First-principles data

Crystal, Space group, System, lab value, Theory, Remark, Result
InGaAl2O6, Cm, "neutral In-on-Al antisite defect (site 2 of 2), 30-atom simulation cell, with respect to the elemental phases", -, MACE-MPA-0 (machine-learned potential), doubtful: it relaxed to a cell whose proportions differ from the given one's by over 8%, ΔE_f 3.96 eV
Ti2NbRu3, Cmmm, -, -, PW91, doubtful, D(E) averaged from about 0.4 eV below to about 0.4 eV above E_F 0.621 states/eV per atom
Li4H8O4I3Cl, Pm, -, -, r²SCAN, doubtful: it includes the strain energy of another functional's geometry, E_form -1.32 eV/atom
GdLi, Pm-3m, "(110) surface, d_slab = 5.2 Å", -, GGA-PBEsol, -, mean NN distance 3.208 Å; film thickness (nucleus to nucleus) 3.788 Å; minimum atomic pair distance r_min 3.111 Å
FeCoSi4, R-3m, -, -, GGA-PBE, -, atomic volume 12.9 Å^3/atom
InAl2N2As, P3m1, "(11-20) surface, d_slab = 3.5 Å", -, r²SCAN+D3(BJ), -, theoretical smallest direct gap 2.274 eV
Hf4TiC2N3, Cm, "neutral Ti-on-Hf antisite (site 3 of 4), 30-atom cell, from the pure elements", -, GGA-PBE, doubtful: it includes the strain energy of another functional's geometry, ΔE_f 0.33 eV
B2 FeCo, Pm-3m, -, -, WC, doubtful, D(E) averaged from about 0.4 eV below to about 0.4 eV above E_F 0.729 states/eV per atom; spin polarization around the Fermi energy -54.24 %
ordered NbS0.5Se1.5, P3m1, "neutral B interstitial defect, 24-site supercell", -, GGA-PBE, doubtful, D(E) averaged from about 0.4 eV below to about 0.4 eV above E_F 0.469 states/eV per atom
MnFe3, R-3m, -, -, PET-OMat-S (machine-learned potential), -, arithmetic mean of the Voigt and Reuss shear moduli 74.43 GPa; Young's modulus (Voigt–Reuss–Hill average) 116.4 GPa; c11 181.0 GPa; c12 -24.69 GPa; c13 -73.12 GPa; c33 223.0 GPa
TaNb5N6, P-6m2, "Ti-for-Nb substitution (site 2 of 3), with 6.67% titanium", -, optB88-vdW, -, D(E) averaged from about 0.4 eV below to about 0.4 eV above E_F 0.220 states/eV per atom
Zr2IrAuSn2, R3m, "(11-20) surface, d_slab = 9.0 Å", -, r²SCAN, -, electron work function 4.20 eV
ZrS2, Pca21, "(100) surface, 12.8 Å film", "ZrS2 (P-3m1): ionisation energy = 6.9 eV (single crystal, (001) face, photoemission threshold)", optB88-vdW, -, VBM depth below vacuum 4.56 eV
PdNiGeSi, Pmc2_1, "(010) surface, d_slab = 5.9 Å", -, GGA-PBEsol, -, mean NN distance 2.340 Å; film thickness (nucleus to nucleus) 4.750 Å; minimum atomic pair distance r_min 2.298 Å
AgCuS2, P2_1/c, "(010) surface, d_slab = 7.0 Å", -, GGA-PBE, -, mean NN distance 2.279 Å; film thickness (nucleus to nucleus) 4.532 Å; minimum atomic pair distance r_min 2.215 Å
Sn2Si3C4Ge, Cm, "As-for-C substitution (next to 4 Sn), 1/12 substitution", -, r²SCAN, -, D(E) averaged from about 0.4 eV below to about 0.4 eV above E_F 0.144 states/eV per atom